{"formula": "CoPt₄Rh", "sg": "Cmmm, orthorhombic", "xc": "PBEsol", "density of states within about 0.2 eV of the Fermi level [states/eV per atom]": 1.222, "spin polarisation near the Fermi level [%]": -18.14, "largest spin moment on one atom [μB]": 1.998, "orbital moment of the most magnetic element [μB]": 0.050}
{"formula": "Pb3CdSnTe5", "sg": "R3m", "case": "+1.6% biaxial strain in the (0001) plane, other dimensions held", "xc": "r2SCAN", "hole mass (harmonic mean over directions) [m_e]": 0.214, "energy relative to the unstrained cell [meV/atom]": 4.891, "mean in-plane stress, positive in tension [GPa]": 1.496}
{"formula": "Al₅Co₄Mo", "sg": "P4/mmm, tetragonal", "xc": "HSE06", "density of states within about 0.2 eV of the Fermi level [states/eV per atom]": 0.281}
{"formula": "Mo₄W₅", "sg": "C2/m, monoclinic", "case": "(001) biaxial strain, ε = -2%", "xc": "r2SCAN", "longest distance from Mo to its first shell of neighbours [Å]": 2.764, "strain normal to the (001) plane [%]": 1.631}
{"formula": "O₇SW₄", "sg": "R3, rhombohedral", "xc": "PBEsol", "formation energy [eV/atom]": -1.48}
{"formula": "Cl₄CuGa", "sg": "I-4, tetragonal", "xc": "r2SCAN", "remark": "doubtful", "hole mass (harmonic mean over directions) [m_e]": 5.341}
{"formula": "BaHfP₂", "sg": "P4/nmm, tetragonal", "xc": "PBEsol", "formation energy [eV/atom]": -1.11}
{"formula": "Li2TlGaSe4", "sg": "I-42m", "case": "+4.5% shear strain between [001] and [110]", "xc": "r²SCAN0", "calculated smallest direct gap [eV]": 2.347}
{"formula": "Ba₂SnTe₃", "sg": "P-3m1, trigonal", "xc": "r2SCAN", "formation energy [eV/atom]": -1.45}
{"formula": "InNb₃", "sg": "P4/mmm, tetragonal", "xc": "vdW-DF2", "elastic constant C33 [GPa]": 141.8, "elastic constant C44 [GPa]": 57.30, "Poisson's ratio (Hill average)": 0.321, "longitudinal speed of sound in a polycrystal [km/s]": 4.777, "transverse speed of sound in a polycrystal [km/s]": 2.452, "elastic Debye temperature [K]": 299.6}
{"formula": "CrIr₂Mo", "sg": "P2/m, monoclinic", "case": "keeping the CrFeIr₂ lattice", "xc": "optB88-vdW", "calculated band gap [eV]": 0.00}
{"formula": "Cu", "measured": "volume = 11.50 Å³/atom (diffraction)", "xc": "r2SCAN", "volume [Å³/atom]": 11.5}
{"formula": "MgO₆V₂Zr", "sg": "R3, rhombohedral", "case": "FM spin arrangement", "xc": "WC", "volume [Å³/atom]": 10.6}
{"formula": "Cu₂NbPt₅", "sg": "I4/mmm, tetragonal", "xc": "PET-OMAD-S (machine-learned potential)", "formation energy [eV/atom]": -0.43}
{"formula": "Ge₂NpRh₂", "sg": "I4/mmm, tetragonal", "case": "under uniaxial strain of +4.5% in the [001] direction, other dimensions fixed", "xc": "LDA", "magnetic moment [μB/atom]": 0.82}
{"formula": "AlAs₃Ga₃P", "sg": "Pmm2, orthorhombic", "case": "[100] axis strained uniaxially by +3%", "xc": "r2SCAN", "energy relative to the unstrained cell [meV/atom]": 7.250, "uniaxial stress, positive in tension [GPa]": 3.495}